Calculated properties

compound & space group & case & theory & remark & optical dielectric constant & measured \\
\hline
Li2GeO3 & Cmc21 & - & DFT (r2SCAN) & - & 2.86 & - \\
orthorhombic perovskite ScNdO$_3$ & - & on the r2SCAN+rVV10 structure & DFT (r2SCAN) & - & 4.53 & - \\
copper metaborate CuB2O4 & - & - & revPBE & - & 4.99 & - \\
zinc-blende BeTe & - & on the r2SCAN structure & r²SCAN with independent particles and HSE06's gap & - & 6.69 & electronic permittivity = 6.9 \\
YAlO3 & Pnma & - & revPBE+D3 & - & 4.10 & electronic permittivity = 3.625 (orthorhombic distorted perovskite (Pbnm), single crystal, along b, 300 K, spectroscopic ellipsometry) \\
B$_4$C & Cm & - & DFT (r2SCAN) & - & 6.76 & - \\
WNiO$_4$ & P2/c & - & DFT-LDA & - & 14.2 & - \\
Ba3Sr2Ti5O15 & C2/m & - & r²SCANh & - & 5.47 & - \\
zabuyelite (Li$_2$CO$_3$) & - & - & B3LYP & - & 2.26 & - \\
NaBrO3 & P213 & - & DFT (r2SCAN) & - & 2.67 & - \\
Ba3MgNb2O9 & P-3m1 & - & DFT (r2SCAN) & - & 4.46 & - \\
GdLiF$_4$ & I4$_1$/a & on the r2SCAN structure & hybrid DFT (HSE06) & on the structure from r²SCAN & 2.23 & - \\
2H-SnS$_2$ & - & on the r2SCAN+rVV10 structure & r²SCAN+rVV10 with independent particles and HSE06's gap & - & 6.98 & electronic permittivity = 5.7 (along c) \\
InBr & Cmcm & - & hybrid DFT (HSE06) & - & 6.06 & electronic permittivity = 6.5 \\
cubic SrCl$_2$ & - & - & DFT (PBEsol) & - & 3.02 & electronic permittivity = 2.72 (fluorite, low temperature) \\
α-KNO$_3$ & - & - & hybrid DFT (HSE06) & - & 1.98 & - \\
orthorhombic GaLaO$_3$ & Pnma & - & revPBE & - & 5.07 & - \\
3C-SiC & F-43m & - & revPBE & - & 7.03 & electronic permittivity = 6.38 (3C, infrared transmission) \\
TaGa$_3$Sr$_3$Si$_2$O$_{14}$ & P321 & - & B3LYP & - & 3.08 & - \\
LiBaF3 & Pm-3m & - & revPBE & - & 2.53 & - \\
Bi$_2$O$_2$Se & I4/mmm & - & DFT (PBE) & - & 12.7 & electronic permittivity = 13.3 (single crystal, in the basal plane, infrared reflectivity fit) \\
Nb$_2$Mg$_4$O$_9$ & P-3c1 & - & DFT (r2SCAN) & - & 3.75 & - \\
NaCl-type CsF & - & - & PBE+D3 & - & 2.33 & electronic permittivity = 2.17 (low temperature) \\
rock-salt KBr & Fm-3m & on the r2SCAN+rVV10 structure & r²SCAN+rVV10 with independent particles and r²SCAN+rVV10's gap & - & 2.70 & electronic permittivity = 2.432 (at 589 nm, at sodium D line, not extrapolated to infinite wavelength) \\
ZnCr2O4 & Fd-3m & - & HSE06+D3 & - & 4.36 & - \\
wolframite-type MgWO4 & P2/c & - & revPBE & - & 4.26 & - \\
Ga$_2$BaGe$_2$O$_8$ & P2$_1$/c & - & r²SCANh & - & 2.77 & - \\
KTP-type TlTiO$_5$P & - & - & RPBE & - & 4.25 & - \\
FeBaF$_4$ & Cmc2$_1$ & - & revPBE+D3 & - & 2.71 & - \\
B1 BaS & - & - & r²SCAN+D3 & - & 4.41 & electronic permittivity = 4.64 (rock-salt) \\
kyawthuite (BiSbO$_4$) & C2/c & - & PBE+D3 & - & 5.62 & - \\
wolframite-type MoMgO$_4$ & P2/c & - & hybrid DFT (HSE06) & - & 4.17 & - \\